With DFT (PBEsol), we obtain for PtTiN2 (No. 166) a formation energy of -0.2 eV per atom.

Calculations on NaAuAs (No. 194) with WC yield a density of states within about 0.2 eV of the Fermi level of 0.559 states/eV per atom.

With SevenNet-0 (machine-learned potential), we obtain for SrPb3 (No. 221) ((001) biaxial strain, ε∥ = -3%, ε⊥ = 0) an energy relative to the unstrained cell of 15.01 meV/atom and a mean in-plane stress, positive in tension of -2.755 GPa.

Calculations on Ce2S2Te (P-3m1) with SevenNet-0 (machine-learned potential) (remark: without LO-TO splitting) yield a highest zone-center phonon of 222 cm⁻¹.

With PET-MAD-S 1.6 (machine-learned potential), we obtain for Al2SeS (No. 31) a lowest optical phonon at the zone centre (negative if imaginary) of 67.08 cm⁻¹.

When MgGeN2 (Pna21) is measured, the band gap is 4.28 eV (film, optical transmittance). With HSE03, we obtain for MgGeN2 (No. 156) ((0001) plane strained biaxially by -1%) a calculated smallest direct gap of 1.120 eV.

With MACE-MPA-0 (machine-learned potential), we obtain for Li2TaNbO6 (No. 148) ((0001) plane strained biaxially by +3%) a volume of 11 Å³ per atom.

With DFT (PBEsol), we obtain for Pt2AgCu3 (Pm) (on the lattice of Ni2AgCu3) a mean distance to the nearest neighbour of 2.478 Å and a mean distance from the Pt site to its 12 nearest neighbours of 2.588 Å.

With DFT (PBE), we obtain for Nb4AsP3 (No. 5) a volume of 16 Å³ per atom.

With MACE-MPA-0 (machine-learned potential), we obtain for Ba3RhNbO7 (I4mm) (+2.4% biaxial strain in the (100) plane, other dimensions held) an energy relative to the unstrained cell of 12.90 meV/atom and a mean in-plane stress, positive in tension of 5.098 GPa.

Calculations on SnGe3 (No. 156) with GFN1-xTB (tight binding) yield a volume of 26 Å³ per atom.

With DFT (LDA), we obtain for SrFe2PbO6 (No. 123) (pressure: 2 GPa) a density of states within about 0.2 eV of the Fermi level of 0.336 states/eV per atom, a spin polarisation near the Fermi level of -8.72 % and a largest spin moment on one atom of 2.478 μB.